Computed values

Crystal, Space group, Functional, Remark, Result, measured
Ce2CuS4, I4/mmm, MACE-MPA-0 (machine-learned potential), -, elastic constant C44 9.41 GPa, -
tetragonal BiMgK, No. 129, PBEsol+SOC, -, elastic constant C44 9.84 GPa; Poisson's ratio (Hill average) 0.242; longitudinal speed of sound in a polycrystal 2.863 km/s; transverse speed of sound in a polycrystal 1.671 km/s; elastic Debye temperature 171.7 K, "Debye temperature = 212 K (single crystal, calorimetric, T^3 term of heat capacity)"
Fe7Co, P-6m2, MEAM (force field), -, elastic constant C44 48.07 GPa; Poisson's ratio (Hill average) 0.370; longitudinal speed of sound in a polycrystal 5.592 km/s; transverse speed of sound in a polycrystal 2.543 km/s; elastic Debye temperature 376.2 K, -
tetragonal Fe₂ZnSr₃O₆, No. 123, SevenNet-l3i5 (machine-learned potential), -, elastic constant C44 33.12 GPa, -
trigonal In₂BPSb₂, No. 156, PET-OMAD-S (machine-learned potential), -, elastic constant C44 23.38 GPa; Poisson's ratio (Hill average) 0.313; Vickers hardness (empirical estimate) 3.798 GPa; longitudinal speed of sound in a polycrystal 4.065 km/s; transverse speed of sound in a polycrystal 2.121 km/s; elastic Debye temperature 240.1 K, -
trigonal NbGeCSi, No. 156, PET-OMAD-S (machine-learned potential), -, elastic constant C44 50.32 GPa; Poisson's ratio (Hill average) 0.320; longitudinal speed of sound in a polycrystal 5.972 km/s; transverse speed of sound in a polycrystal 3.073 km/s; elastic Debye temperature 405.6 K, -
Zn4SnSiO8, I-4, rigid-ion Morse (force field), -, elastic constant C44 48.90 GPa; Poisson's ratio (Hill average) 0.375; longitudinal speed of sound in a polycrystal 5.668 km/s; transverse speed of sound in a polycrystal 2.537 km/s; elastic Debye temperature 368.4 K, -
hexagonal SnSc₂CdO₆, No. 187, MACE-MPA-0 (machine-learned potential), -, elastic constant C44 39.14 GPa; Poisson's ratio (Hill average) 0.415; longitudinal speed of sound in a polycrystal 5.214 km/s; transverse speed of sound in a polycrystal 1.986 km/s; elastic Debye temperature 280.7 K, -
rock-salt ZrS, Fm-3m, LDA, -, elastic constant C44 31.98 GPa; Poisson's ratio (Hill average) 0.315; longitudinal speed of sound in a polycrystal 6.371 km/s; transverse speed of sound in a polycrystal 3.313 km/s; elastic Debye temperature 429.3 K, -
trigonal Ga₃P₂As, No. 156, GFN1-xTB (tight binding), -, elastic constant C44 31.48 GPa; Poisson's ratio (Hill average) 0.275; Vickers hardness (empirical estimate) 5.193 GPa; longitudinal speed of sound in a polycrystal 5.156 km/s; transverse speed of sound in a polycrystal 2.872 km/s; elastic Debye temperature 334.9 K, -
tetragonal Au₂BrF, No. 109, SevenNet-0+D3(BJ) (machine-learned potential), doubtful: it relaxed to a cell whose proportions differ from the given one's by over 8%, elastic constant C44 7.40 GPa; Poisson's ratio (Hill average) 0.387; longitudinal speed of sound in a polycrystal 1.970 km/s; transverse speed of sound in a polycrystal 0.846 km/s; elastic Debye temperature 105.4 K, -
rhombohedral CdZnCa₄Li₂, No. 166, PET-MAD-S 1.6 (machine-learned potential), -, elastic constant C44 14.12 GPa, -